With DFT-r2SCAN, we obtain for CeRuSi [P4/nmm] a max. atomic moment of 0.97 μB, a saturation magnetization of 0.24 T, a Fermi-level spin polarization magnitude of 23 % and an E(lowest non-FM order) − E(FM) of 2 meV per magnetic atom.
With DFT-r2SCAN, we obtain for BeAl2SiN4 [Pc] a calculated bandgap energy of 5.74 eV.
With r2SCAN+rVV10, we obtain for Rb4C12(CN2) [P2/m] a D_calc of 2.93 g/cc, a decomposition energy ΔEd (compound minus competing phases) of 20 meV per atom, a cohesion energy of 6.13 eV per atom and an electronic DOS g(EF) of 0.25 per eV per atom.
With DFT-r2SCAN, we obtain for Mg7Rh [Im-3m] a formation energy per atom of -0.08 eV per atom.
With r2SCAN with spin-orbit coupling, we obtain for SrRe2N4 [Cmm2] a VB-edge spin splitting Δv from r2SCAN of 0.000 meV, a r2SCAN Rashba coefficient αR at the valence band maximum of 0.01 eV Å, a spin splitting at the bottom of the conduction band with the r2SCAN meta-GGA of 4 meV and a valence-band-edge valley splitting calculated with r²SCAN of 0.000 meV.
Calculations on CaRu3Si2 [P6/mmm] with DFT-r2SCAN yield a max. atomic moment of 0.45 μB, a saturation magnetization of 0.00 T, a Fermi-level spin polarization magnitude of 0.0 % and an E(lowest non-FM order) − E(FM) of -2 meV per magnetic atom.
With r2SCAN+rVV10 with independent particles and r2SCAN+rVV10's gap, we obtain for Cs2InAsCl6 [Fm-3m] (gap: own, wavelength: 589, thickness: 500) an ε∞ (IPA) of 9.38.
With DFT-PBE, we obtain for Ti3Rh [Fm-3m] an atomic volume of 15.7 Å³ per atom.
Calculations on K2PdP2 [Cmcm] with HSEsol yield a calculated Eg^dir of 1.93 eV, a D_calc of 3.18 g/cc and a decomposition energy ΔEd (compound minus competing phases) of -97 meV per atom. In experiments on K2PdP2 (Cmcm), the density is 3.142 g/cm³ (K2PdAs2 type, X-ray).
With DFT-r2SCAN, we obtain for Ni5Ga3 [Cmmm] a D_calc of 9.08 g/cc, a decomposition energy ΔEd (compound minus competing phases) of -3 meV per atom, a cohesion energy of 4.33 eV per atom and an electronic DOS g(EF) of 0.48 per eV per atom.
Calculations on KInO2 [I-42d] (compare: structure) with LDA against the same structure yield a total energy in the local density approximation minus that of the lower structure in the attempt's report of 135 meV per atom.
Calculations on Mn3CrS4 [Pm] with r2SCAN+rVV10 yield an atomic volume of 20.8 Å³ per atom.
With r2SCAN+rVV10, we obtain for CuN3 [Cmcm] a D_calc of 3.64 g/cc, a decomposition energy ΔEd (compound minus competing phases) of 570 meV per atom and a cohesion energy of 4.09 eV per atom. Experimentally, CuN3 (I41/a) has a density of 3.26 g/cm³.
Calculations on LiBi2OsO6 [R3] with DFT-HSE06 yield a calculated Eg^dir of 2.27 eV and a D_calc of 9.13 g/cc.
Calculations on Hg6Si2O7 [C2/m] with DFT-PBE yield a formation energy per atom of -1.26 eV per atom.
With DFT-r2SCAN, we obtain for LiVH2 [C2/m] an atomic volume of 7.7 Å³ per atom.
With DFT-PBE, we obtain for CaMnCoGe2 [P4/mmm] a formation energy per atom of -0.39 eV per atom.
With DFT-r2SCAN, we obtain for NbSeIBr2 [P2/c] a D_calc of 4.65 g/cc, a decomposition energy ΔEd (compound minus competing phases) of -3 meV per atom and a cohesion energy of 3.46 eV per atom.
With HSEsol, we obtain for orthorhombic GeTe an atomic volume of 26.1 Å³ per atom. In experiments on GeTe (Fm-3m), the volume is 27.27 Å³/atom (diffraction).
Calculations on MgTe [F-43m] with DFT-PBEsol yield a D_calc of 3.78 g/cc. In experiments on MgTe (wurtzite, P63mc), the density is 3.85 g/cm³.
With PBEsol+DMFT at 600 K with a fixed double counting, paramagnetic, we obtain for MAB phase Mn2AlB2 (double counting: fixed, kelvin: 600) an energy gap from paramagnetic DMFT of 0.0 eV, a DMFT mass enhancement of 2.1, a DMFT Sommerfeld coefficient Cel/T per formula unit of 34.2 mJ/(mol K²), a max. long-lived local moment mz (DMFT, PM phase) of 0.8 μB and a largest equal-time local moment ⟨m_z²⟩^(1/2) from dynamical mean-field theory (DMFT) of 2.04 μB. In experiments on Mn2AlB2 (Cmmm), the band gap is 0 eV (metallic, no gap).
With DFT-r2SCAN, we obtain for Cs4Au2O [C2/m] a D_calc of 5.85 g/cc, a decomposition energy ΔEd (compound minus competing phases) of 33 meV per atom and a cohesion energy of 2.45 eV per atom.
With HSE06, on r2SCAN+rVV10's cells, we obtain for Ba2ScGaTe5 [Cmc21] a HSE06 band gap pressure coefficient of -57 meV per GPa and a HSE06 band gap volume deformation potential of 1.88 eV.
With r2SCAN+rVV10 with independent particles and HSE06's gap, we obtain for WOBr4 [I4] (gap: HSE06, wavelength: 589, thickness: 500) an ε∞ (IPA) of 7.03.
Calculations on Li2FeO3 [Fdd2] (gap: HSE06, wavelength: 589, thickness: 500) with r2SCAN+U yield a calculated Kane energy at the minimum direct band gap of 0.03 eV.
With DFT-HSE06, we obtain for Hf3TeSe2S3 [Cmc21] a calculated bandgap energy of 1.37 eV.
With r2SCAN+U, with Ce³⁺ and U = 5 eV, we obtain for Ce2SbH3 [P-3m1] (U: 5, valence: 3) an uppermost filled 4f level position calculated with r2SCAN + Hubbard U of -2.9 eV and an energy position of the first unoccupied 4f state from r²SCAN+U of 2.8 eV.
With DFT-PBE, we obtain for Ba2SmMoO6 [Fm-3m] (remark: 4f moments left out) a max. atomic moment of 0.08 μB, a saturation magnetization of 0.01 T, a Fermi-level spin polarization magnitude of 7 % and an E(lowest non-FM order) − E(FM) of 0.0 meV per magnetic atom.
With DFT-PBE, we obtain for Mg2Nb3B4O3 [P-3m1] an atomic volume of 9.8 Å³ per atom.
Calculations on Na5Li [P-62m] with DFT-r2SCAN yield a D_calc of 0.97 g/cc, a cohesion energy of 1.14 eV per atom and an electronic DOS g(EF) of 0.46 per eV per atom.
With the Hubbard-I limit (on PBEsol, with multiplets scaled to measurement), we obtain for Tl3PrTe4 [R-3m] a valency of the f-element ion within the Hubbard-I approximation of 3 and a valence-band-to-f charge-transfer energy in the Hubbard-I approximation of 2.7 eV.
Calculations on LiTaF6 [Fm-3m] with DFT-PBE yield a D_calc of 3.96 g/cc, a decomposition energy ΔEd (compound minus competing phases) of -100 meV per atom and a cohesion energy of 5.35 eV per atom.